Simulation summary

Task: estimate the rev-vdW-DF2 result for hexagonal HfAgGe (P-6m2, No. 187).
Answer: volume 18.2 Å³/atom

Q: What does HISS give for hexagonal TaZnNi (P63/mmc, No. 194)?
A: The volume is 13.8 Å³/atom.

Task: estimate the HSE06 result for orthorhombic SrTiO3 (strontium titanium trioxide) (Imma, No. 74).
Answer: volume 11.8 Å³/atom
Measurements on SrTiO3 (Pm-3m) find a volume of 11.91 Å³/atom (diffraction).

Q: What does rVV10 give for rhombohedral Se (elemental selenium) (R-3, No. 148)?
A: The volume is 27.6 Å³/atom.
As measured, it has a volume of 27.51 Å³/atom (diffraction).

Q: What does PET-MAD-S 1.6+D3(BJ) (machine-learned potential) give for tetragonal Mg3ZnTe4 (I-42m, No. 121)?
A: The volume is 31.8 Å³/atom.

Q: What does HSE06 give for tetragonal Hg2SnSiAs4 (I-42m, No. 121)?
A: The volume is 26.2 Å³/atom.

Task: estimate the r²SCAN result for Mg3Y3PtSi2 (P-62m).
Answer: volume 21.4 Å³/atom

Q: What does PET-OMAD-S (machine-learned potential) give for monoclinic SnHfSi2O8 (P2/m, No. 10)?
A: The volume is 10.0 Å³/atom.

Q: What does SevenNet-0 (machine-learned potential) give for K2Cd2OSe2 (C2/m) (-1.5% biaxial strain in the (010) plane)?
A: The volume is 26.2 Å³/atom.

Task: estimate the HSE06 result for trigonal TaSi4C5 (P3m1, No. 156).
Answer: volume 11.1 Å³/atom

Task: estimate the PBE0 result for InGa3P4 (Pm).
Answer: volume 21.6 Å³/atom

Q: What does optB88-vdW give for orthorhombic SrPdSb (Cmcm, No. 63)?
A: The volume is 28.0 Å³/atom.

Task: estimate the r2SCAN+D3(BJ) result for trigonal Ga4Te3Se (P3m1, No. 156) (external pressure of 6 GPa).
Answer: volume 25.2 Å³/atom

Q: What does TPSS give for hexagonal Mo2Al (P63/mmc, No. 194)?
A: The volume is 15.3 Å³/atom.

Task: estimate the PET-OMat-S (machine-learned potential) result for monoclinic Nb2V4N3 (C2, No. 5).
Answer: volume 11.7 Å³/atom

Task: estimate the r²SCAN result for tetragonal In5GaS8 (I-4, No. 82) (external pressure of 6 GPa).
Answer: volume 20.0 Å³/atom

Q: What does PBEsol give for hexagonal SiSn (P63mc, No. 186)?
A: The volume is 26.9 Å³/atom.

Q: What does r2SCAN+D3(BJ) give for CTe2 (Pa-3)?
A: The volume is 36.0 Å³/atom.

Q: What does PBEsol give for monoclinic ZnPt2Si2 (C2/m, No. 12)?
A: The volume is 15.9 Å³/atom.

Q: What does r²SCAN give for trigonal Mg2Hg3Zn3Se8 (P3m1, No. 156)?
A: The volume is 26.1 Å³/atom.

Task: estimate the PBEsol result for orthorhombic Ba2PdCu (Amm2, No. 38).
Answer: volume 29.6 Å³/atom

Q: What does LDA give for tetragonal RuRh2Ga3 (P4/mmm, No. 123)?
A: The volume is 13.1 Å³/atom.

Task: estimate the r²SCAN result for Ge2STe (Cm) (+0.5% biaxial strain in the (001) plane) (remark: doubtful: it relaxed to a cell whose proportions differ from the given one's by over 8%).
Answer: volume 25.2 Å³/atom

Q: What does rev-vdW-DF2 give for monoclinic SrY2F8 (C2/m, No. 12)?
A: The volume is 13.4 Å³/atom.